Simulation summary

- MgAg2SnTe4 [I-4], +2.4% uniaxial strain along [100], other dimensions held: hybrid DFT (HSE06) calculated E_gap 1.1 eV
- ZnIn₃PSe₄ [#1]: DSH calculated E_gap 2.2 eV
- MgCdSc₈Zr₂ [#139], +0.8% (110) biaxial strain: SCAN+rVV10 calculated E_gap 0.0 eV
- HfZr₃ [#25]: SOGGA calculated E_gap 0.0 eV
- chalcopyrite MgGeP₂: DFT (LDA) calculated E_gap 1.2 eV; vs measured: MgGeP2 (sphalerite, F-43m): band gap 2.0 eV
- 1T-SnSe₂, uniaxial strain ε = +3% along [11-20]: revM11 calculated E_gap 5.0 eV; vs measured: unstrained SnSe2 (1T layered hexagonal (trigonal), P-3m1): band gap 1.0 eV (optical absorption)
- BaSrAgBi [#216], pressure: 2 GPa: rSCAN (remark: doubtful: the gap is so narrow that the bands may be crossed or inverted) calculated E_gap 0.1 eV
- Zr₂AlC [#194], keeping the Ta₂AlC lattice: hybrid DFT (HSE06) calculated E_gap 0.0 eV